DFT results

Ca$_{2}$MgHg$_{4}$Ga$_{3}$ [P-4m2, tetragonal] / hybrid DFT (HSE06) / computed energy gap 0.00 eV
PtCo$_{3}$Al$_{4}$ [P4/mmm, tetragonal] / DFT (r2SCAN) / ΔE$_{f}$ -0.66 eV/atom
YbBO3 [R-3c] / DFT-PBEsol / strong-absorption onset (α = 10 μm⁻¹) 6.363 eV / optical reflectance for 589 nm light 9.610 % / 589 nm refractive index 1.899 / Im(ñ) at 589 nm 0.000 / 193 nm refractive index 2.539 / Im(ñ) at 193 nm 0.176 [measured: YbBO3 (phase not stated): refractive index = 1.812 (at 589 nm, middle principal value)]
Ba2Mg2Sb2O [I4/mmm] / SevenNet-l3i5 (machine-learned potential) / single-crystal elastic constant C44 15.26 GPa / Poisson's ratio (Hill) 0.303 / isotropic aggregate V$_{P}$ 3.718 km s⁻¹ / isotropic aggregate V$_{S}$ 1.977 km s⁻¹ / Debye temperature from elastic wave velocities 216.3 K
UPtGa5 [P4/mmm] / HSEsol / DOS spin polarization near E$_{F}$ -5.30 %
C$_{18}$H$_{10}$Cl$_{2}$ [P-1, triclinic] / r2SCAN+D3(BJ) / V/N 10.3 Å3/atom [measured: volume = 10.80 Å³/atom (293 K, diffraction)]
Zr$_{4}$P$_{3}$O [Cmmm, orthorhombic], +2.4% shear deformation between [001] and [010] / PET-OMat-S (machine-learned potential) / ΔE vs. the undeformed cell 1.280 meV atom⁻¹ / shear component of the stress tensor 1.021 GPa
RhInCu$_{2}$ [Pmm2, orthorhombic] / PET-OMAD-S (machine-learned potential) / lowest q = 0 optical phonon frequency ν$_{opt}$ (minus sign if imaginary) 79.40 cm⁻¹
Mo$_{3}$Ru$_{3}$AgAl [Pmm2, orthorhombic], +4.5% shear deformation between [010] and [001] / DFT (r2SCAN) / average distance from each atom to its closest neighbor 2.456 angstrom / shortest bond length from Al to its first coordination sphere 2.613 angstrom / longest Al–neighbour distance in the first coordination sphere 2.840 angstrom
Li$_{2}$NbVSe$_{4}$ [P-6m2, hexagonal] / PBEsol+SOC / hole effective mass m$_{h}$* harmonically averaged over directions 0.974 mₑ
MnIn2 [P4/mmm] / DFT-PBEsol (remark: without LO-TO splitting) / highest-frequency Γ mode without LO–TO splitting 248 cm⁻¹
carbon bisulfide [Cmce, orthorhombic] / r2SCAN+D3(BJ) (remark: doubtful) / electron effective mass 1.08 mₑ
Mo$_{2}$TiSe$_{6}$ [C2/m, monoclinic] / r2SCAN+rVV10 / V/N 21.6 Å3/atom
Cs$_{2}$CaZn$_{2}$S$_{4}$ [C2/m, monoclinic], +2% axial strain along [010] at fixed cross-section / DSH+SOC / computed energy gap 4.46 eV
NaHg$_{2}$GaSe$_{3}$S [Cm, monoclinic] / PET-OMat-S (machine-learned potential) / ΔE$_{f}$ -0.52 eV/atom
Ga$_{2}$Se$_{3}$S$_{2}$ [Cm, monoclinic] / PBEsol+D3 (remark: doubtful: it includes the strain energy of another functional's geometry) / ΔE$_{f}$ -0.44 eV/atom
Au$_{2}$SnSb$_{2}$ [R-3m, rhombohedral], +1.5% biaxial strain parallel to (0001) / DFT (r2SCAN) / V/N 24.3 Å3/atom
full-Heusler FeCo$_{2}$Ga, pressure: 6 GPa / DFT (r2SCAN) / N(E) within ~0.2 eV of E$_{F}$ 0.328 states/eV per atom / Fermi-surface average of v$_{F}$ 5.599 10⁵ m/s / DOS spin polarization near E$_{F}$ 11.38 % / highest spin magnetic moment among all atomic sites 2.890 Bohr magnetons
TaCr$_{2}$Co$_{5}$ [Cmmm, orthorhombic] / r2SCAN+rVV10 / ΔE$_{f}$ 0.28 eV/atom
MnPt$_{3}$Ni$_{4}$ [P4/mmm, tetragonal], -0.5% biaxial strain parallel to (001) / HSE12s (remark: not the ground state) / computed energy gap 0.00 eV
YAl2Ga6 [P6/mmm] / DFT (r2SCAN) / ΔE$_{f}$ -0.07 eV/atom
α-oxygen [C2/m, monoclinic], pressure: 1.5 GPa / mTASK / highest spin magnetic moment among all atomic sites 0.850 Bohr magnetons
Sr$_{2}$ZrTiO$_{6}$ [P2$_{1}$/c, monoclinic] / DFT (LDA) (remark: doubtful: it includes the strain energy of another functional's geometry) / ΔE$_{f}$ -3.82 eV/atom
ordered Ba$_{0.75}$Sr$_{0.25}$O [Cmmm, orthorhombic] / DFT (LDA) / V/N 19.1 Å3/atom